Within PBE+D3(BJ), a neutral Si vacancy in tetragonal SiS2 [I-42d] (30-atom cell) is found to have a computed widest gap near the Fermi level of 2.256 eV and a computed gap between filled and empty levels of 2.256 eV.

Within PBE+D3, I replacing S in demicheleite-(Br) (bismuth sulfobromide) (1 in 8) is found to have a computed widest gap near the Fermi level of 1.745 eV and a computed gap between filled and empty levels of 0.000 eV. In experiments on undoped BiSBr (SbSI type, Pnma), the band gap is 1.88 eV.

Al replacing Ge (site 1 of 5) in triclinic Si7Ge5N16 [P1] (1 in 5) was studied in PBEsol, where its computed widest gap near the Fermi level equals 3.622 eV and its computed gap between filled and empty levels equals 0.000 eV.

Within HSEsol, Bi substituting for Se in β-InSe [P63/mmc] (1 in 16) is found to have a computed widest gap near the Fermi level of 0.872 eV and a computed gap between filled and empty levels of 0.000 eV. When undoped InSe (P63/mmc) is measured, the band gap is 1.28 eV.